Simulation summary

compound, symmetry, system, lab value, theory, remark, result
Bi2BrO4Tb, P4/mmm, -, -, r2SCAN+D4, 4f moments left out, total magnetic moment per atom 0.00 μ_B/atom
Fe5Ni7, C2/m, (312)-oriented surface, -, "BEEF-vdW, on RPBE's structures", -, H adsorption energy (BEEF-vdW) -0.16 eV
epsilon-FeSi-type nickel monosilicide, -, "(210)-oriented surface, spin-unpolarized", NiSi (Pnma): work function = 4.82 eV, r²SCAN, -, workfunction 4.83 eV
monoclinic AlNbO4, C2/m, Cu on Al's site, -, "r2SCAN, against HSE06's band edges", -, "donor level below the CBM 4.09 eV; acceptor level position above Ev 2.76 eV; deepest defect energy level (above the VBM or below the CBM, whichever is closer) 2.36 eV"
Al2BaCu3, Cmcm, -, -, r²SCAN, -, theoretical density 5.64 g/cm3; decomposition energy (negative if stable) 4 meV atom⁻¹; E_coh 3.74 eV per atom; density of states at the Fermi energy 0.46 per eV per atom
RbAgO, I4/mmm, neutral O vacancy, -, r²SCAN, -, net moment change per monovacancy (ΔM_vac) 0.00 Bohr magnetons
Cu2HgS3SeSn, Cm, -, -, r2SCAN+rVV10, -, ΔEf -0.37 eV per atom
Al4As5Ga, Imm2, -, -, r²SCAN, -, V/N 22.9 Å³/atom
AuBi2Pd5, Pmma, -, -, r²SCAN, -, ΔEf -0.20 eV per atom
Bi3NbO7, C222_1, -, -, r²SCAN, -, total magnetic moment per atom 0.00 μ_B/atom
SrHfO3, R-3, -, "SrHfO3 (Pnma): band gap = 6.1 eV (film, spectroscopic ellipsometry); SrHfO3 (cubic perovskite, Pm-3m): band gap = 6.1 eV; SrHfO3 (orthorhombic perovskite, Pnma): density = 7.6 g/cm³", HSE, -, calculated lowest direct bandgap 6.27 eV; calculated band-gap energy (incl. SOC) 6.20 eV; theoretical density 7.04 g/cm3; decomposition energy (negative if stable) 67 meV atom⁻¹
La2Al7, P-3m1, (10-10) surface, -, r²SCAN, -, surface energy 0.96 J m-2
HfPtSi, Pnma, (101) surface, -, r²SCAN, -, surface energy 2.29 J m-2
MoW7, Im-3m, B interstitial defect, -, r²SCAN, -, binding energy of a single interstitial B atom -2.10 eV; ΔV on adding one B atom 9.8 Å³; change in total cell magnetisation on addition of one boron atom 0.00 Bohr magnetons
Gd2O5Zr, Cmcm, Ni interstitial defect, -, r²SCAN, -, binding energy of a single interstitial Ni atom -1.84 eV; ΔV on adding one Ni atom 2.8 Å³; change in total cell magnetisation on addition of one nickel atom 0.00 Bohr magnetons
B2BaHfO6, R-3c, -, -, G0W0 from r2SCAN, -, calculated difference between the direct and fundamental G0W0 band gaps without excitonic effects 0.00 eV
wurtzite-stannite CZSiS, -, -, -, r2SCAN+rVV10, -, flatness of the equilibrium crystal habit 1.346; average surface energy of the equilibrium crystal shape 0.59 J m-2; ΔEf (5 nm particle) -0.586 eV per atom
O4Rb2Zn3, C2/c, (110)-oriented surface, -, the study of adsorption in HSE06+D4 (starting from r2SCAN's structures), at this coverage, hydrogen adsorption energy E_ads at the HSE06-D4 level 0.14 eV
AlGe11Ta18, C2, -, -, r²SCAN, -, V/N 16.5 Å³/atom
C3Hf8N2, C2/m, -, -, r²SCAN, -, elongation of the equilibrium morphology 1.01; flatness of the equilibrium crystal habit 1.037; fraction of the Wulff shape covered by the predominant {hkl} family 49 %; average surface energy of the equilibrium crystal shape 2.05 J m-2; ΔEf (5 nm particle) -0.885 eV per atom; sphericity Ψ of the equilibrium particle shape 0.87
InLa9Te14, P1, (10-3)-oriented surface, -, r2SCAN+rVV10, may be polar, surface energy 0.55 J m-2
CdHgO2, C2/m, -, -, r²SCAN, -, total magnetic moment per atom 0.00 μ_B/atom
Ni24O72Sr23Zn, Cm, -, -, r2SCAN+U, -, lowest zone-centre optical mode frequency 58 cm-1; frequency of the highest optical mode at q = 0 neglecting LO–TO splitting 693 cm-1
As2BaNi, Cmcm, -, -, r²SCAN, -, total magnetic moment per atom 0.00 μ_B/atom